First-principles data

| Crystal | Symmetry | System | Method | Result | measured |
|---|---|---|---|---|---|
| tetragonal CdTiN2 | I4_1/amd | cell parameters taken from CdHfN2 | DFT (r2SCAN) | calculated smallest direct gap 0.964 eV | - |
| triclinic C5H4N2O3S2 | P-1 | P = 1.5 GPa | r2SCAN+D3(BJ) | calculated smallest direct gap 2.425 eV | - |
| CH3N3O2S | P-1 | +3% uniaxial strain along [001], other dimensions held | HSE06+D3 | calculated smallest direct gap 5.897 eV; hole mass (harmonic mean over directions) 4.977 m_e; energy relative to the unstrained cell 0.003 meV/atom; uniaxial stress, positive in tension 0.422 GPa | - |
| tetragonal Zr3TiO8 | I-42m | - | GW (G₀W₀@r2SCAN) | calculated smallest direct gap 5.431 eV | - |
| O3-NaScO2 | R-3m | - | evGW@r2SCAN | calculated smallest direct gap 7.974 eV | - |
| W2S3Se | R3m | R3m order with 20% unlike pairs | HISS+SOC | calculated smallest direct gap 1.160 eV | - |
| orthorhombic LiAgAl2Sn2Se8 | Imm2 | +1% strain applied along the [001] axis | r2SCAN+rVV10 | calculated smallest direct gap 0.462 eV | - |
| monoclinic Ca4Cd2As2BiSb | Cm | - | PBE0 | calculated smallest direct gap 1.614 eV | - |
| beta-KrF2 | - | P = 1 GPa | DD-r2SCANH | calculated smallest direct gap 8.150 eV | - |
| monoclinic C28H20N2O2S2 | P2_1/c | P = 1 GPa | rVV10 | calculated smallest direct gap 1.240 eV | - |
| rhombohedral COTe | R3m | - | HISS | calculated smallest direct gap 4.427 eV; hole mass (harmonic mean over directions) 1.613 m_e | - |
| AgGaTe2 | I-42d | +1.5% biaxial strain in the (001) plane, other dimensions held | r2SCAN0 | calculated smallest direct gap 1.908 eV | unstrained AgGaTe2 (chalcopyrite, I-42d): band gap 1.32 eV (direct) |
| hexagonal GeSb4Te7 | P-3m1 | shear strain of +3% between the [0001] and [1-100] directions | r2SCAN+rVV10 | calculated smallest direct gap 0.345 eV | - |
| tetragonal Cs2TeCl4Br2 | I4/mmm | - | DD-RSH-CAM | calculated smallest direct gap 4.577 eV | - |
| orthorhombic MgAl2O4 | Cmcm | - | GW (G₀W₀@r2SCAN) | calculated smallest direct gap 8.216 eV | - |
| monoclinic Ag2CdSiS2Se2 | C2 | - | PBEsol+D3(BJ) | calculated smallest direct gap 0.691 eV | - |
| rhombohedral double perovskite Ba2BiTaO6 | - | P = 12 GPa | WC | calculated smallest direct gap 2.165 eV | Ba2BiTaO6 (R-3): band gap 3.2 eV (film, 40 nm, optical absorption) |
| monoclinic Cs2CaCd2S4 | C2/m | - | GW (G₀W₀@r2SCAN) | calculated smallest direct gap 3.526 eV | - |
| tetragonal MgLi2SiS4 | I-42m | - | DFT (r2SCAN) | calculated smallest direct gap 3.886 eV | - |
| tetragonal AgCdHgBSe4 | I-4 | +2% strain applied along the [100] axis | GW (G₀W₀@r2SCAN) | calculated smallest direct gap 0.728 eV | - |
| LaAuS2 | Pc | - | DFT (PBEsol) | calculated smallest direct gap 1.751 eV | - |
| trigonal W2CrSe4Te2 | P3m1 | ε_biax = -0.75% in the (0001) plane | GW (G₀W₀@PBE) | calculated smallest direct gap 0.941 eV | - |
| trigonal GeSi4C5 | P3m1 | cell parameters taken from SnSi4C5 | DFT (PBEsol) | calculated smallest direct gap 2.882 eV | - |
| rhombohedral In3BN4 | R-3m | P = 6 GPa | DFT (LDA) | calculated smallest direct gap 0.538 eV | - |